Computed values

BLYP predicts that a neutral Si-on-Nb antisite in hexagonal NbSiC2 [No. 186] (32-atom host supercell, chemical potentials taken from the elemental phases) (remark: doubtful: it includes the strain energy of another functional's geometry) has a formation energy of -0.14 eV.
PBE0@PBE predicts that a nanosheet of monoclinic PbSnBr4 [No. 12] (layer count 2) has a calculated smallest direct gap of 3.957 eV.
MACE-MPA-0 (machine-learned potential) predicts that a neutral Te monovacancy (next to 3 Mn and 1 Zn) in rhombohedral MnZnTe2 [No. 160] (28-atom host supercell, chemical potentials taken from the elemental phases) (remark: not the ground state) has a formation energy of 3.57 eV.
PET-MAD-S 1.6 (machine-learned potential) gives Cd3PbSn2S6 [Pm] a bulk modulus B_0 of 49 GPa.
PBEsol gives a Pb atom occupying a Ga lattice site in rhombohedral GaAl [No. 166] (substituted fraction x = 1/25) a unit-cell edge length a of 2.880 Å, a length of lattice vector c of 14.46 Å, a ⟨d_NN⟩ (dopant site, 12-fold coordination) of 3.024 Å and a relative change in mean atomic volume of 2.003 %.
PBE predicts that orthorhombic Nb4TaN5 [No. 38] has an electronic density of states near the Fermi level (within about 0.4 eV) of 0.116 states/eV per atom.
PBEsol predicts that a (100) thin film of MnP (roughly 10 angstroms thick) has a unit-cell edge length a of 3.071 Å, a unit-cell edge length b of 5.796 Å, an average nearest-neighbor distance of 2.252 Å and an out-of-plane distance between the outermost atoms of 9.521 Å.
LDA predicts that a (110) thin film of ScAlN2 (≈8-Å-thick layer, film plane {100} in the underlying cubic frame) has an electron affinity (EA) of 2.65 eV.
PBEsol gives a neutral Ti-on-Mg antisite in MgTiCo6C2 [P4/mmm] (40-atom cell, from the pure elements) a formation energy of -0.83 eV.
PBE0@PBE predicts that a neutral S-on-Se antisite (site 1 of 2) in orthorhombic Pb4SSe3 [No. 47] (supercell of 32 atoms) has a calculated largest spacing between adjacent energy levels near the Fermi level of 1.147 eV and a calculated electronic gap between occupied and empty levels of 1.147 eV.
r²SCAN predicts that orthorhombic In3Al2As5 [No. 44] has a calculated smallest direct gap of 0.917 eV.
PBEsol predicts that a (110)-oriented orthorhombic CoNi2Si6 surface [No. 71] (thickness t = 12.3 Å) has a work function φ of 4.94 eV.
PBEsol predicts that a (11-20)-oriented hexagonal TaNbC2 surface [No. 187] (thickness t = 5.6 Å) has a surface energy of 2.31 J m⁻².
PBE gives rhombohedral Na2TaNbO6 [No. 146] an average high-frequency dielectric constant of 3.820, a polarization-averaged long-wavelength refractive index of 1.954 and a refractive index difference n_e − n_o of -0.393.
In experiments on TlBr (Fm-3m), a = 6.56 Å (film). In experiments on TlBr (cubic, Pm-3m), the density is 7.56 g/cm³ (298 K). PBEsol gives rock-salt TlBr [No. 225] a unit-cell edge length a of 6.559 Å, a ρ of 6.691 g/cm³, an average nearest-neighbor distance of 3.280 Å and a minimum nearest-neighbour distance of 3.280 Å.
LDA gives a nanosheet of TiPtSe2STe (remark: doubtful: it includes the strain energy of another functional's geometry) a ΔE_mix vs. isostructural 2D TiPtSe3Te and 2D TiPtS3Te of -3.041 meV/atom.
PBE gives a (11-20)-oriented rhombohedral CdInAlO4 surface [No. 160] (thickness t = 6.6 Å) (remark: doubtful: it includes the strain energy of another functional's geometry) a surface energy of 0.86 J m⁻².
PBEsol gives Al2CS [P3m1] a calculated largest spacing between adjacent energy levels near the Fermi level of 1.654 eV and a calculated electronic gap between occupied and empty levels of 1.654 eV.
PBE predicts that a nanosheet of rhombohedral WTe2 [No. 160] (layer count 3) has a calculated smallest direct gap of 0.888 eV.
LDA gives a P atom occupying a S lattice site in trigonal Pt2SSe3 [No. 156] (substituted fraction x = 1/4) (remark: doubtful: it includes the strain energy of another functional's geometry) a substitution energy E_sub of 0.28 eV.
LDA predicts that orthorhombic SnGeSi4 [No. 44] has an average electron effective mass of 0.28 mₑ.
PBEsol predicts that a (110) thin film of Al (around 7 angstroms thick, outermost aluminum swapped out for iron) has an electronic density of states near the Fermi level (within about 0.2 eV) of 0.953 states/eV per atom, a spin polarization around the Fermi energy of -43.85 % and a largest atomic spin magnetic moment of 1.221 μB.
PBEsol predicts that a neutral Ga vacancy (site 1 of 2) in Ga5AlN6 [P31m] (36-atom cell) has a total spin magnetic moment of the cell of 3.001 μB and a largest atomic spin magnetic moment of 0.443 μB.
r²SCAN gives I substituting for Te in pyrite-type MgTe2 [Pa-3] (1 in 16) (remark: doubtful: it includes the strain energy of another functional's geometry) a substitution energy E_sub of 0.06 eV.
optB88-vdW predicts that Fe substituting for Ni in NiAl [P4/mmm] (under -1% of biaxial strain in the (001) plane, 25% Fe) has an electronic density of states near the Fermi level (within about 0.4 eV) of 0.464 states/eV per atom, a spin polarization around the Fermi energy of 17.35 %, a total spin magnetic moment of the cell of 1.092 μB and a largest atomic spin magnetic moment of 1.012 μB.
PBEsol gives Ag substituting for Mg in hcp Mg [P63/mmc] (4.17% Ag) an electronic density of states near the Fermi level (within about 0.4 eV) of 0.379 states/eV per atom.
r2SCAN+SOC gives Nb substituting for Mo (site 1 of 2) in MoN [P63/mmc] (1 in 16) (remark: doubtful: it includes the strain energy of another functional's geometry) a substitution energy E_sub of -1.84 eV.
WC gives the (11-20) surface of InGaNAs [R3m] (7.6 Å film) an electron affinity (EA) of 4.51 eV.
PBE predicts that a (010)-oriented monoclinic WMoGe2Si2 surface [No. 8] (thickness t = 9.8 Å) has a work function φ of 4.75 eV.
r2SCAN+D3(BJ) predicts that a nanosheet of 1T-TiSe2 [No. 164] (1 layer thick) has an energy of cleavage of 0.42 J m⁻².
GFN1-xTB (tight binding) predicts that an In atom occupying a Si lattice site in rhombohedral Ge7Si [No. 146] (substituted fraction x = 1/4) (remark: doubtful: the average over energy may be far from the value at the Fermi level itself, and can even change the other way) has an electronic density of states near the Fermi level (within about 0.4 eV) of 0.178 states/eV per atom.
r2SCAN+D3(BJ) gives a sheet of ZrNBr [Pmmn] (1 layer) an average electron effective mass of 0.34 mₑ.